| Formula | Symmetry | System | Functional | Remark | Result | lab value |
|---|---|---|---|---|---|---|
| AlBN₂ | P3m1 | (112̄0) surface, film 5.7 angstroms in thickness | PBE0@PBE | - | ionization energy 6.3 eV | - |
| α′-Ag₃In | - | Zn_In, 1 of 8 replaced | DFT-PBEsol | - | density of states within about 0.4 eV of the Fermi level 0.304 states/eV per atom | - |
| Fe₃Si | Fm3̄m | - | DFT (LDA) | doubtful | density of states within about 0.4 eV of the Fermi level 0.978 states/eV per atom | - |
| BaTiGe | P4/nmm | (001) biaxial strain, ε∥ = -1.6% | RPBE | - | density of states within about 0.4 eV of the Fermi level 1.168 states/eV per atom | - |
| SiGe | Iba2 | V_Si[0], supercell size: 32 atoms, chemical potential limit: Si-rich | PET-OMAD-S (machine-learned potential) | - | formation energy 1.2 eV | - |
| Al₂NP | R3m | Ga_Al (4-fold site), 1 of 26 replaced | DFT-PBE | - | lattice constant a 3.480 Å; lattice constant c 17.52 Å; mean distance from the doped site to its nearest neighbour 2.011 Å; change in volume per atom 0.089 % | - |
| B2 BeCo | - | Cu_Be, 1 of 16 replaced | DFT-PBEsol | - | substitution energy 1.9 eV | - |
| AlGaAs₂ | P4̄m2 | - | DFT-PBE | - | formation energy -0.4 eV per atom | - |
| TiSnS₃Se | Pm | - | DFT (LDA) | - | computed band gap 0.0 eV | - |
| wurtzite AlSb | P63mc | (11-20) surface, 8.7 Å film | LAK | doubtful: it includes the strain energy of another functional's geometry | surface energy 0.6 J/m² | - |
| GeScBiTe₄ | I4̄m2 | - | DFT-r2SCAN | - | highest zone-centre vibration of the computed cell 223.4 cm⁻¹ | - |
| InAl₃N₃As | P3m1 | +3% biaxial strain in the (0001) plane, indexed on the ordered cell | RPBE | - | density of states within about 0.4 eV of the Fermi level 0.089 states/eV per atom | - |
| MgZn₃O₄ | P3m1 | (0001) biaxial strain, ε∥ = -2% | HSE06@PBE | - | computed widest gap near the Fermi level 3.006 eV; computed gap between filled and empty levels 3.006 eV | MgZn3O4 (alloy, P63mc): band gap 3.83 eV (film, optical absorption) |
| sulvanite Cu₃VS₄ | P4̄3m | - | DFT (LDA) | - | formation energy -0.7 eV per atom | - |
| NiAs-type NiTe | P63/mmc | (10-10) surface, 10.3 Å film | WC | - | surface energy 0.8 J/m² | - |
| RuNiAl₆ | P6̄m2 | Ni_Al[0] (next to 7 Al, 1 Ni and 3 Ru), vs. pure elements, 32 atoms/cell | SevenNet-l3i5 (machine-learned potential) | - | formation energy -1.1 eV | - |
| scheelite-type SrMoO4 | I41/a | neutral Sr vacancy, 24-atom cell | DFT-PBE | - | net spin moment of the cell 2 μB; largest spin moment on one atom 0.354 μB | - |
| SnO₂ | P6₃mc | sheet, layer number N = 1 | DFT (LDA) | - | hole mass (harmonic mean over directions) 3.418 m_e | - |
| PbHgTe₂ | R3m | sheet, 3 ML | r2SCAN+D3(BJ) | doubtful | computed band gap 0.4 eV | - |
| CsTiF₃ | Pm3̄m | V_Ti[0], vs. pure elements, 40 atoms/cell | vdW-DF-cx | doubtful: it includes the strain energy of another functional's geometry | formation energy -2.2 eV | - |
| Sc₂GaN₃ | Immm | (010) surface, film 6.7 angstroms in thickness | DFT-r2SCAN | - | electron affinity 2.8 eV | - |
| W₁₂PS₁₁Se₁₂ | - | sheet | DFT-PBE | - | largest spin moment on one atom 0.175 μB | - |
| chalcopyrite MgSnP₂ | - | V_Sn[0], 32 atoms/cell | DFT-r2SCAN | - | mean outward shift of the defect site's first shell of neighbours -0.034 Å; largest shift of a host atom 0.074 Å | - |
| Si₃C | P3m1 | V_Si[0] (site 1 of 9), 36 atoms/cell | DFT-PBE | - | density of states within about 0.4 eV of the Fermi level 0.245 states/eV per atom | - |
| Co2PdNi | Pmmm | (110) surface, 8.3 Å film | DFT-r2SCAN | - | work function 4.9 eV | - |
| BaPbSr₂Ti₄O₁₂ | P4/mmm | - | r2SCAN+rVV10 | doubtful: it includes the strain energy of another functional's geometry | energy of mixing from BaSrTi2O6 and PbSrTi2O6 in the P4/mmm structure 0.742 meV/atom | - |
| Hf₂ZrC₃ | P2/m | B_C (site 1 of 4), with 16.7% boron | DFT-PBEsol | - | density of states within about 0.4 eV of the Fermi level 0.222 states/eV per atom | - |
| InCl | Cmcm | (001) surface, film 6.8 angstroms in thickness | PET-OMAD-S (machine-learned potential) | - | surface energy 0.2 J/m² | - |
| MoS₂ | - | S_Mo[0] in a sheet, 36 atoms/cell | DFT-HSE06 | - | electron affinity 5.0 eV | - |
| RbMo3Te3 | P63/m | K substituting for Rb, 1 in 4 | PET-OMat-S (machine-learned potential) | - | substitution energy 0.1 eV | - |
| CdZn₃S₂Se₂ | P3m1 | V_Cd[0], vs. pure elements, 32 atoms/cell | MACE-MPA-0+D3(BJ) (machine-learned potential) | - | formation energy 2.8 eV | - |
| CuAlTe2 | I-42d | (110) surface, 6.4 Å film | DFT-PBE | - | computed smallest direct gap 0.347 eV | bulk CuAlTe2 (I-42d): band gap 2.06 eV |